With HSE06@PBE, we obtain for cubic K2PtI6 a calculated smallest valence-to-conduction band gap at the same k-point of 1.055 eV. Experimentally, K2PtI6 (P4/mnc) has an optical gap of 1.36 eV (powder).
Calculations on the sodium lanthanum titanium oxide NaLaTi2O6 (space group I-42m) (-2.4% biaxial strain parallel to (001)) with SevenNet-0 (machine-learned potential) yield a volume per atom of 11 Å3/atom.